ordered MgHfAs1.5P0.5 (#6) by r²SCAN -> energy of formation -1.0 eV/atom
ordered MgSiP0.5Sb1.5 (#5) by r²SCAN+rVV10 -> volume 27 Å³/atom
ZrMo2C2 (#71) by r²SCAN+D3(BJ) -> energy of formation -0.4 eV/atom
Mg2Cd4TeSSe4 (#12) by HSE -> calculated band gap 0.3 eV
TiNbNi2Zn2 (#164), under 5 GPa by HSE -> calculated band gap 0.0 eV
ε-Cu3Sn (Pmmn) by HISS -> volume 14 Å³/atom; vs measured: volume = 14.05 Å³/atom (diffraction)
Zn2Cu (#129) by HISS -> calculated band gap 0.0 eV
ScAgO2 (#194), under 4 GPa by GGA-PBEsol -> calculated smallest direct gap 2.758 eV
Nb3N2 (#167) by GGA-PBEsol -> volume 12 Å³/atom
Ti6GaSn2 (#189) by r²SCAN -> phonon-limited resistivity at 300 K 56 μΩ cm
Sn2PtS4Se2 (#12), (100) plane strained biaxially by -0.5% by rev-vdW-DF2 -> calculated band gap 0.2 eV
Sn2GePb5 (#35) by r²SCAN -> density 7.417 g/cm³, mean distance to the nearest neighbour 2.818 Å, lattice constant a 9.415 Å, lattice constant b 9.505 Å, lattice constant c 6.735 Å, mean distance from the Pb site to its 4 nearest neighbours 2.946 Å
Lu2GaTe (#166) by MS2 -> density of states within about 0.2 eV of the Fermi level 0.342 states/eV per atom, mean Fermi velocity 6.209 10⁵ m/s
InSi (#63) by r²SCAN -> density of states within about 0.4 eV of the Fermi level 0.409 states/eV per atom
Mg3BeH4F4 (#5) by r²SCAN+D3(BJ)-ATM -> calculated band gap 6.0 eV
LuPtP (#187), fixed YPtP cell by HSE (remark: without LO-TO splitting) -> top optical phonon 322 cm-1
gold by r²SCAN -> phonon-limited resistivity at 300 K 3 μΩ cm; vs measured: resistivity = 2.4 μΩ cm (bulk value)
silver aluminum sulfide (#156), (10-10) plane strained biaxially by +0.5% by B1WC -> calculated band gap 2.7 eV; vs measured: unstrained AgAlS2 (chalcopyrite, I-42d): band gap = 3.13 eV
Li3HF2 (#71) by SevenNet-0 (machine-learned potential) -> bulk modulus 36 GPa
ZnPbSn2P3Sb (P1), +1% biaxial strain in the (100) plane by SOGGA11-X -> calculated band gap 1.8 eV
W2Al (#140) by PET-OMat-S (machine-learned potential) -> lowest optical phonon at the zone centre (negative if imaginary) 85.31 cm⁻¹
La2PtAu (R-3m) by GGA-PBEsol -> volume 27 Å³/atom
Cu2MgSnS2Se2 (#5) by r²SCAN -> mean electron mass 0.11 m_e
CaAu2Al (#194) by BLYP -> calculated band gap 0.0 eV
AgIn (Pmma) by HSEsol+SOC -> calculated band gap 0.0 eV
Nb2MoCN2 (#38) by TM -> volume 11 Å³/atom
Nb6MoPt (#200) by PET-OMat-S (machine-learned potential) (remark: without LO-TO splitting) -> top optical phonon 281 cm-1
Cd4MgSTe4 (R3m) by N12 -> mean electron mass 0.10 m_e
CdSiP2 (I-42d), +1.2% uniaxial strain along [110] by GGA-PBEsol -> lowest optical phonon at the zone centre (negative if imaginary) 64.10 cm⁻¹
Zr4Au3In (#123) by r²SCAN -> density of states within about 0.2 eV of the Fermi level 0.964 states/eV per atom
InB3As4 (#115) by LDA -> lowest optical phonon at the zone centre (negative if imaginary) 49.82 cm⁻¹
TiMoSe2Te2 (#187) by rVV10 -> volume 25 Å³/atom